1. Cs2Sn2Cl3Br3 in P4mm, +1.6% uniaxial strain along [100]: HSE06@PBE computed bandgap 1.10 eV [measured: unstrained CsSnCl1.5Br1.5 (alloy, Pm-3m): band gap = 2.26 eV (diffuse reflectance)]
2. TiPt₂NiSi₄ in Pm, No. 6, under uniaxial strain of -2% in the [010] direction: DFT (PBE) computed bandgap 0.00 eV
3. Pb₂TiSnO₆ in P4/mmm, No. 123: DFT (PBE) computed bandgap 1.84 eV
4. CuPt-ordered Ga₀.₅Al₀.₅As in R3m, No. 160: GW (G₀W₀@PBE) computed bandgap 1.68 eV
5. ordered Si₀.₅Ge₀.₅ in P3m1, No. 156, +0.8% (0001) biaxial strain: GW (G₀W₀@PBE) (remark: doubtful: the step to a band edge, which was taken from another method's bands, may not hold here) computed bandgap 0.81 eV [measured: Si0.5Ge0.5 (alloy, amorphous): optical gap = 1.43 eV (film, hydrogenated a-Si,Ge:H, about 50 at.% Ge, magnetron sputtered, Tauc plot)]
6. M'-type YTaO₄: GW (G₀W₀@PBE) computed bandgap 5.76 eV [measured: optical gap = 5.1 eV (at an unstated temperature, from absorption and luminescence, on a powder)]
7. WRuN₂ in P3m1, No. 156: PW91 computed bandgap 0.00 eV
8. GeSb₂Se₂Te₂, isolated sheet: DFT (PBEsol) computed bandgap 0.44 eV
9. HfSiO4 in P21, -3% biaxial strain in the (001) plane, other dimensions held: B3LYP+D3(BJ) computed bandgap 6.61 eV [measured: unstrained HfSiO4 (amorphous): band gap = 6.0 eV]
10. Sc₄YAl₂N₇ in R3m, No. 160, 16 GPa: DFT (PBE) computed bandgap 0.00 eV
11. ordered In₀.₂₅Ga₀.₇₅Sb₀.₂₅As₀.₇₅ in Pmm2, No. 25: B3LYP (remark: doubtful: the run may have ended in a false, metastable or unconverged electronic or spin state) computed bandgap 0.00 eV
12. rhombohedral BaTiO3 in R3m, +1.2% biaxial strain in the (0001) plane: r²SCANh computed bandgap 3.82 eV [measured: unstrained BaTiO3 (perovskite, P4mm): band gap = 3.3 eV (approximate)]